* MgO2Zn in Cmmm, No. 65, biaxial ε_∥ = +0.8%, (001) plane: PBE+D3 (remark: without LO-TO splitting) top zone-centre optical mode 585 cm⁻¹
* AlMg2O6Ta in P4/mmm, No. 123: MACE-MPA-0+D3(BJ) (machine-learned potential) formation energy -2.70 eV per atom
* magnesium germanium nitride in R3m, No. 160: PBE+D3 computed band gap E_g 0.15 eV [experiment: MgGeN2 (Pna21): band gap 4.28 eV (film, optical transmittance)]
* LiAuB2C2 in P-3m1: SevenNet-l3i5 (machine-learned potential) cell volume per atom 10.0 Å3/atom
* Nd2CuO4 in I4/mmm, -1.5% biaxial strain in the (001) plane: DFT-PBEsol density of states N(E) averaged over approximately E_F ± 0.2 eV 1.691 states/eV per atom, near-E_F spin polarization 95.65 %, maximum local spin moment 2.745 μB, strain energy E_s 7.537 meV atom⁻¹, mean in-plane stress (negative in compression) -6.444 GPa [experiment: Nd2CuO4 (I4/mmm): ordered moment 1.3 μB (for Nd, roughly, at 0.4 K, by neutron scattering, on a single crystal)]
* Ca2NbO6V in P21/m, No. 11: PBE+U net magnetic moment μ 0.00 Bohr magnetons per atom
* hexagonal boron nitride, -2% [11-20] uniaxial strain: GFN1-xTB (tight binding) cell volume per atom 9.1 Å3/atom [experiment: unstrained BN (P63/mmc): volume 9.04 Å³/atom (diffraction)]
* InGa2AlS6 in R3: revPBE+D3(BJ) cell volume per atom 18.5 Å3/atom